Simulation summary

compound, space group, system, method, V/N [A^3/atom], experiment
orthorhombic Hg₄CdSe₂Te₃, #44, under biaxial strain of -0.5% in the (010) plane, PET-OMat-S (machine-learned potential), 34, -
Al2Tl2SSe3, P3m1, -, HISS, 23, -
tetragonal AlGaN₂, #115, -, TPSS, 11, -
orthorhombic CdTe (cadmium telluride), #59, -, r²SCAN, 38, CdTe (F-43m): volume = 34.01 Å³/atom (diffraction)
rhombohedral SbInO₃, #161, -, GGA-PBEsol, 15, -
orthorhombic Ba₃Ca, #25, -, PET-OMAD-S (machine-learned potential), 53, -
rhombohedral BaRh₂Sn, #166, uniaxially strained by -0.75% along [0001], HSE, 25, -
cubic ScRuRhGa, #216, -, LDA, 14, -
orthorhombic MnAu₅, #65, -, r²SCAN, 17, -
tetragonal RbKNaTaSe₄, #82, -, r²SCAN, 34, -
orthorhombic CaAlSi, #63, -, optB86b-vdW, 21, -
WAlS4, Cmmm, -, LDA, 18, -
Pb5S2Se2Te, R3m, -1% uniaxial strain along [0001], r²SCAN, 29, -
orthorhombic Bi₄Te₃S₃, #31, -, LDA, 30, -
tetragonal Ta₅Mo, #123, -, HSE12+SOC, 18, -
cubic Ti₂TaCd, #225, -, rVV10, 18, -
orthorhombic HfV₂C, #65, -, LDA, 13, -
orthorhombic Ba₄AsCl₅, #71, -, r²SCAN, 37, -
ZrNb5N6, R32, -, OFR2, 11, -
Ti6PdPt, Pm-3, +0.75% biaxial strain in the (110) plane, EAM (force field), 17, -
tetragonal BaLaCoSe₄, #107, -, HSE, 26, -
rhombohedral CaCd₂ZnSe₄, #160, at 2 GPa, HSE, 28, -
trigonal KGeP, #156, -, r²SCAN, 25, -
hexagonal Ti₂S, #194, -, LDA, 15, Ti2S (Pnnm): volume = 14.72 Å³/atom (diffraction)
cubic CsRbTe, #216, -, r²SCAN, 56, -
monoclinic Au₂In₂S₃Se, #5, -, r²SCAN, 26, -
trigonal SiP (silicon phosphide), #164, under biaxial strain of +1% in the (0001) plane, PET-OMat-S+D3(BJ) (machine-learned potential), 19, "unstrained SiP (Cmc21): volume = 20.64 Å³/atom (293 K, diffraction)"
trigonal NaTlS, #156, -, PBEsol+D3(BJ), 25, -
D022 TaNi₃, -, under biaxial strain of -2.4% in the (100) plane, r2SCAN+SOC, 12, unstrained TaNi3 (I4/mmm): volume = 12.26 Å³/atom (diffraction)
monoclinic AsSeCl, #11, -, LDA, 23, -
cubic NbNi₅, #216, at 4 GPa, LDA, 11, -
triclinic SiGe₂P₃, #2, -, HSE06+D3(BJ), 20, -